Calculated properties

crystal; space group; case; theory; remark; result; lab value
iodine monobromide; #63; -; HSE06+D3; -; theoretical smallest direct gap 2.663 eV; -
Ru3Sb2; #164; -; rSCAN; -; DOS within ~0.2 eV of EF 0.702 states/eV per atom; -
CaMgGe2Al; #119; -; r²SCAN; -; "crystallographic density Dx 3.733 g/cm3; mean NN distance 2.777 Å; lattice constant a 4.239 Å; c-axis length 11.72 Å; ⟨d⟩ from the Ge site to its 5 NNs 2.657 Å"; -
Ru3Pt2Ni; #123; -; HSE; -; DOS within ~0.2 eV of EF 0.883 states/eV per atom; -
Ca6Al2N; #12; -; LDA; -; DOS within ~0.2 eV of EF 1.132 states/eV per atom; -
HfGaAl2; #69; -; HSE; -; mean atomic volume 17 Å³/atom; -
Nb3Rh; Pm-3n; -; PET-OMAD-S (machine-learned potential); without LO-TO splitting; highest-frequency Γ mode without LO–TO splitting 262 cm^-1; -
Zr4ZnGa; #97; -; PET-OMAD-S (machine-learned potential); -; mean atomic volume 19 Å³/atom; -
Ca2HfTaN4; P2/m; -; GGA-PBEsol; -; θD^el 602.3 K; -
1T-tin diselenide; #164; -; evGW0@r2SCAN; -; theoretical smallest direct gap 1.994 eV; smallest direct gap = 1.62 eV (optical measurement)
CsClI6; #166; -; PET-MAD-S 1.6 (machine-learned potential); -; "modulus of rigidity (Hill average) 3.52 GPa; Young's modulus E in the Hill approximation 9.35 GPa; Poisson's ratio (Hill) 0.327; isotropic aggregate VP 1.821 km/s; isotropic aggregate VS 0.923 km/s; θD^el 85.55 K"; -
KAuH3; #139; -; MN15-L; doubtful; conduction-band effective mass 0.33 mₑ; -
RuNi2Cu; #187; -0.5% biaxial strain in the (11-20) plane; r²SCAN; without LO-TO splitting; highest-frequency Γ mode without LO–TO splitting 289 cm^-1; -
LaCr2SiGeC; #99; -; MN15-L; -; "DOS within ~0.4 eV of EF 0.493 states/eV per atom; spin polarisation in the vicinity of the Fermi level 58.83 %; maximum atom-resolved spin moment 2.643 μB"; -
Fe2Co3Ge; P-3m1; -; r²SCAN; -; mean atomic volume 12 Å³/atom; -
Sr2ZnO2I2; #12; -; HSE06+BSE; -; n at 589 nm including e–h interaction 2.248; -